HSE06 run on Pb₇Th₃Si₆O₂₅ (space group P1) finished: theoretical least direct gap = 4.27 eV
HSE06 run on TiSi₂O₆ (space group Fdd2) finished: theoretical least direct gap = 6.35 eV
HSE06 run on K₃Ba₂SrBi₃ (space group Imm2) finished: theoretical least direct gap = 1.33 eV
HSE06 run on MnS (space group Pbcm) finished: theoretical least direct gap = 2.78 eV
HSE06 run on Hg₂ThF₆ (space group Ibam) finished: theoretical least direct gap = 4.10 eV
HSE06 run on Li₂CaGe (space group Pnnm) finished: theoretical least direct gap = 0.82 eV, density = 2.45 g/cm³
HSE06 run on Sr₂NBr (space group R3̄m) finished: theoretical least direct gap = 2.96 eV, density = 4.56 g/cm³
PBE run on AlCrF₆ (space group Fm3̄m) finished: theoretical least direct gap = 2.05 eV
r2SCAN run on AgMgVO₄ (space group R3̄) finished: theoretical least direct gap = 3.03 eV
r2SCAN run on Cs₂PbNiBr₆ (space group P6̄m2) finished: theoretical least direct gap = 1.93 eV
HSE06 run on Cs₂AuSn (space group P4̄2m) finished: theoretical least direct gap = 1.20 eV
HSE06 run on TlGaF4 (space group I4/mcm) finished: theoretical least direct gap = 5.42 eV
r2SCANh run on kyawthuite (BiSbO₄) finished: theoretical least direct gap = 4.37 eV, theoretical band gap with spin-orbit coupling = 4.11 eV, density = 8.40 g/cm³, energy above competing phases = -78 meV/atom
HSE06 run on RuOsP8 (space group P21) finished: theoretical least direct gap = 2.13 eV
HSE06 run on La₂ZnTiO₆ (space group C2/m) finished: theoretical least direct gap = 4.86 eV, density = 6.59 g/cm³, energy above competing phases = 36 meV/atom; vs observed: La2ZnTiO6 (P21/c): band gap 3.9 eV (powder, diffuse reflectance)
r2SCAN run on RbKAgF₆ (space group Cm) finished: theoretical least direct gap = 0.69 eV